r2SCAN predicts that a neutral missing Ba atom in cubic BZO (space group Pm-3m, No. 221) (40-atom cell) (remark: doubtful: the moment doesn't fit the electron count, so bands are partly filled on this k-mesh) has a calculated largest gap near E_F of 3.906 eV and a calculated HOMO-LUMO gap of 0.000 eV. As measured, undoped BaZrO3 (perovskite, Pm-3m) has a band gap of 5.0 eV (powder, optical spectroscopy). r2SCAN+rVV10 gives substitutional Pb on the Sb site (site 3 of 3) in BiS3Sb3Te3 (space group Cm, No. 8) (1 in 9) a calculated largest gap near E_F of 0.762 eV and a calculated HOMO-LUMO gap of 0.000 eV. r2SCAN predicts that neutral interstitial Li in 2H-molybdenum diselenide (24-atom cell) has a calculated largest gap near E_F of 0.779 eV and a calculated HOMO-LUMO gap of 0.000 eV. Experimentally, undoped MoSe2 (2H, P63/mmc) has a band gap of 1.1 eV (indirect). PBEsol predicts that substitutional F on the O site (next to 4 Y) in lanthanum yttrium oxide (space group P-3m1, No. 164) (4.17% F) has a calculated largest gap near E_F of 3.687 eV and a calculated HOMO-LUMO gap of 0.000 eV. r2SCAN0 predicts that a neutral O interstitial in MgZn2O3 (space group P63mc) (36-atom cell) has a calculated largest gap near E_F of 4.199 eV and a calculated HOMO-LUMO gap of 4.199 eV. In the lab, MgZn2O3 (alloy, P63mc) shows a band gap of 3.99 eV (film, optical transmission). PBE0@PBE gives a neutral missing O atom (site 6 of 6) in ordered Hf0.75Zr0.25O2 (space group Pmm2, No. 25) (24-atom cell) a calculated largest gap near E_F of 3.328 eV and a calculated HOMO-LUMO gap of 2.883 eV. HSE06@PBE predicts that a neutral missing O atom (4-fold site) in GeO8Zr3 (space group I-42m, No. 121) (24-atom cell) has a calculated largest gap near E_F of 4.224 eV and a calculated HOMO-LUMO gap of 4.224 eV. PBEsol gives SnSi4C5 (space group P3m1) a calculated largest gap near E_F of 0.884 eV and a calculated HOMO-LUMO gap of 0.884 eV. HSE06 predicts that epsilon-molybdenum(VI) oxide has a calculated largest gap near E_F of 3.281 eV and a calculated HOMO-LUMO gap of 3.281 eV. As measured, MoO3 (Pnma) has an optical gap of 3.05 eV. PW91 gives GeRb2S3 (space group C2/m, No. 12) a calculated largest gap near E_F of 2.178 eV and a calculated HOMO-LUMO gap of 2.178 eV. HSE06 predicts that substitutional I on the Cl site (next to 4 Cs and 2 Rb) in ordered Cs0.5Rb0.5Cl (space group P4/mmm, No. 123) (1 in 16) has a calculated largest gap near E_F of 5.359 eV and a calculated HOMO-LUMO gap of 5.359 eV. HSE06@PBE gives a neutral In-on-Ga antisite (site 1 of 2) in InGa2AlO6 (space group R3) (40-atom cell) a calculated largest gap near E_F of 4.252 eV and a calculated HOMO-LUMO gap of 4.252 eV. HSE06@PBE predicts that substitutional Br on the Cl site in cesium chloride (space group Pm-3m, No. 221) (1 in 16) has a calculated largest gap near E_F of 6.391 eV and a calculated HOMO-LUMO gap of 6.391 eV. Measurements on undoped CsCl (CsCl type, Pm-3m) find a band gap of 8.3 eV (mostly low-temperature values). PBEsol0 predicts that substitutional Fe on the Co site in Cl2CoH4O2 (space group C2/m, No. 12) (1 in 4) (remark: doubtful) has a calculated largest gap near E_F of 3.913 eV. HSE06 predicts that a neutral S vacancy in a sheet of HfS2 (36-atom cell) has a calculated largest gap near E_F of 1.979 eV, a calculated HOMO-LUMO gap of 0.156 eV and a largest local spin magnetic moment μ_spin of 0.000 Bohr magnetons. SCAN predicts that β-Ge3N4 (space group P63/m) has a calculated largest gap near E_F of 2.798 eV and a calculated HOMO-LUMO gap of 2.798 eV. HSEsol gives kyanite (Al2SiO5) (space group P-1) a calculated largest gap near E_F of 7.625 eV and a calculated HOMO-LUMO gap of 7.625 eV. Measurements on it find a band gap of 9.4 eV (kyanite, 300 K, normal-incidence specular reflectance). LDA predicts that a neutral missing Ga atom in ordered In0.5Ga0.5S (space group P-6m2, No. 187) (32-atom cell) has a calculated largest gap near E_F of 0.332 eV and a calculated HOMO-LUMO gap of 0.000 eV. LAK gives a neutral Ga interstitial in chalcopyrite CuGaS2 (space group I-42d) (32-atom cell) a calculated largest gap near E_F of 0.988 eV and a calculated HOMO-LUMO gap of 0.000 eV. In the lab, undoped CuGaS2 (chalcopyrite, I-42d) shows a band gap of 2.43 eV (300 K). PBE predicts that substitutional Te on the Sb site (site 3 of 3) in ordered AlP0.25Sb0.75 (space group Cm, No. 8) (8.33% Te) has a calculated largest gap near E_F of 0.386 eV and a calculated HOMO-LUMO gap of 0.000 eV. PBEsol predicts that Li substituting for Mg (site 2 of 2) in Mg2Cd3Te5 (space group Cm) (1 in 6) has a calculated largest gap near E_F of 1.124 eV and a calculated HOMO-LUMO gap of 0.000 eV. Experimentally, Cd0.6Mg0.4Te (alloy, F-43m) has a band gap of 2.35 eV (film, 5 K). HSE06@PBE predicts that a neutral missing Te atom in ordered MoSe1.5Te0.5 (space group P-3m1, No. 164) (36-atom cell) (remark: doubtful) has a calculated largest gap near E_F of 0.699 eV. Experimentally, MoSe1.5Te0.5 (alloy, P63/mmc) has an optical gap of 1.42 eV (1 layer, photoluminescence peak). r2SCANh predicts that a neutral missing O atom (site 3 of 3) in O6Si2Sn (space group C2, No. 5) (36-atom cell) has a calculated largest gap near E_F of 4.614 eV and a calculated HOMO-LUMO gap of 4.614 eV. PBE gives a neutral missing S atom in manganese(II) sulfide (space group R-3m, No. 166) (28-atom cell) a calculated largest gap near E_F of 0.591 eV and a calculated HOMO-LUMO gap of 0.591 eV. AM05 predicts that ordered Sn0.5Ge0.5O2 (space group Pmn2_1, No. 31) has a calculated largest gap near E_F of 0.732 eV and a calculated HOMO-LUMO gap of 0.732 eV. PBE gives ordered Hf0.5Ti0.5O2 (space group P2_1/m, No. 11) a calculated largest gap near E_F of 3.420 eV and a calculated HOMO-LUMO gap of 3.420 eV. When Hf0.5Ti0.5O2 (orthorhombic, Pbcn) is measured, the optical gap is 3.42 eV (film, as deposited, indirect allowed transition, XPS Hf:Ti 0.48:0.52, optical absorption). PBE0@PBE predicts that substitutional C on the N site (site 2 of 4) in ordered Ge1.5Si1.5N4 (space group C2, No. 5) (1 in 16) (remark: doubtful) has a calculated largest gap near E_F of 2.950 eV. HSE06@PBE predicts that Se substituting for I in Cs2FI (space group P4/mbm) (1 in 8) has a calculated largest gap near E_F of 2.188 eV, a calculated HOMO-LUMO gap of 1.723 eV, a total magnetization of the cell of 1 Bohr magnetons and a largest local spin magnetic moment μ_spin of 0.330 Bohr magnetons. HSEsol predicts that substitutional Mg on the La site in Ba2LaO6Sb (space group R-3, No. 148) (1 in 4) has a calculated largest gap near E_F of 4.752 eV, a calculated HOMO-LUMO gap of 0.316 eV and a largest local spin magnetic moment μ_spin of 0.072 Bohr magnetons. r2SCAN gives CdS3SeZn3 (space group Cm, No. 8) a calculated largest gap near E_F of 2.029 eV and a calculated HOMO-LUMO gap of 2.029 eV. r2SCAN+D4 predicts that neutral interstitial Cu in wurtzite zinc(II) selenide (36-atom cell) has a calculated largest gap near E_F of 1.496 eV and a calculated HOMO-LUMO gap of 0.000 eV. In the lab, undoped ZnSe (wurtzite, P63mc) shows a band gap of 2.8 eV. HSE06@PBE predicts that a neutral Se-on-Te antisite defect (site 1 of 2) in a sheet of Al8S3SeTe4 (32-atom cell) has a calculated largest gap near E_F of 2.080 eV and a calculated HOMO-LUMO gap of 2.080 eV.